[TPSS] Pd₂AlIn₃ in Pn3̄m: density of states within about 0.4 eV of the Fermi energy = 0.396 states/eV per atom
[N12] NbPt₂Ni in I4̄m2: density of states within about 0.2 eV of the Fermi energy = 0.517 states/eV per atom, ⟨vF⟩ = 4.130 10⁵ m/s
[DFT-r2SCAN] Cd₂Be₅Te₇ in R3m: calculated direct gap Eg,dir = 2.155 eV
[PET-OMAD-S+D3(BJ) (machine-learned potential)] Mg₂SCl₂ in P3̄m1: polycrystalline shear modulus in the Voigt-Reuss-Hill approximation = 22.06 GPa, aggregate Young's modulus Y (VRH) = 55.43 GPa, second-order elastic constant C11 = 103.8 GPa, second-order elastic constant C12 = 26.65 GPa, second-order elastic constant C13 = 15.88 GPa, second-order elastic constant C33 = 46.31 GPa
[DFT (LDA)] titanium arsenide in P6̄m2, -3% biaxial strain in the (0001) plane, other dimensions held: net magnetization = 0.25 μB per atom
[r2SCAN+rVV10] Sc2S3 in P-3m1: V/N = 21.6 Å³/atom
[DFT-PBEsol] ScAu2Zn in Fm-3m: V/N = 17.0 Å³/atom
[DFT-PBEsol] ZrAlC₂ in P4/mmm: ρph(300 K) in the ab plane = 39.09 μΩ-cm, e-ph resistivity at 300 K (I ∥ c) = 14.49 μΩ-cm, dimensionless electron–phonon coupling λel-ph = 0.893, electron mean free path (EMFP) at 300 K = 4.273 nm, lowest optical-branch frequency at the BZ center (negative for an imaginary mode) = 79.88 1/cm
[DFT-PBEsol] FeCo₄Ni in P3m1: net magnetization = 1.53 μB per atom
[MS-B86bl] cotunnite hafnium oxide, -1.2% biaxial strain in the (001) plane: V/N = 9.8 Å³/atom; vs observed: unstrained HfO2 (P21/c): volume = 11.53 Å³/atom (diffraction)
[r2SCAN+SOC] Y₃Ag₂In in P4/mmm: V/N = 24.7 Å³/atom
[DFT-HSE06] W₄Ti₃ in R3m: calculated E_gap = 0.00 eV
[DFT-r2SCAN] CoPtSi4 in P4/mmm, at 9 GPa: calculated E_gap = 0.00 eV
[DFT (LDA)] Na₂InYI₆ in R3: calculated E_gap = 2.53 eV
[DFT-r2SCAN] TaZnGaSi in I4̄m2: density ρ = 9.618 g cm⁻³, average nearest-neighbor distance = 2.598 angstrom, lattice parameter along the a axis = 3.674 angstrom, c-axis lattice parameter = 8.806 angstrom, average of the 12 shortest interatomic distances from the Si site = 2.777 angstrom
[r2SCAN+SOC] PdSnS₄ in C2/m: calculated E_gap = 0.68 eV
[GAM] Ni2CuAl3 in Cmmm: lowest optical-branch frequency at the BZ center (negative for an imaginary mode) = 86.42 1/cm
[PBEsol+SOC] MgYCo₄ in F4̄3m: net magnetization = 0.76 μB per atom
[DFT-HSE06] lanthanum sulfide chloride in Pnma: enthalpy of formation = -2.48 eV/atom
[HSEsol] GaAsO4 in I-4, on the lattice of GaVO4: calculated E_gap = 4.79 eV
[DFT (LDA)] ZrFePt₂ in C2/m: net magnetization = 0.46 μB per atom
[PET-OMat-S (machine-learned potential)] HgIn₄As₄Se in R3m: second-order elastic constant C44 = 20.36 GPa, VRH Poisson's ratio = 0.288, aggregate compressional wave velocity VP = 3.678 km/s, transverse sound velocity vt of the polycrystalline aggregate = 2.008 km/s, Debye temperature (elastic) = 214.8 K
[PET-MAD-S 1.6 (machine-learned potential)] Ba₂Zn₄AlGaGe₂ in Amm2: polycrystalline shear modulus in the Voigt-Reuss-Hill approximation = 34.31 GPa, aggregate Young's modulus Y (VRH) = 84.62 GPa, VRH Poisson's ratio = 0.233, aggregate compressional wave velocity VP = 4.072 km/s, transverse sound velocity vt of the polycrystalline aggregate = 2.401 km/s, Debye temperature (elastic) = 283.9 K
[DFT-HSE06] Ba₂YAgO₄ in P4/mmm: enthalpy of formation = -2.51 eV/atom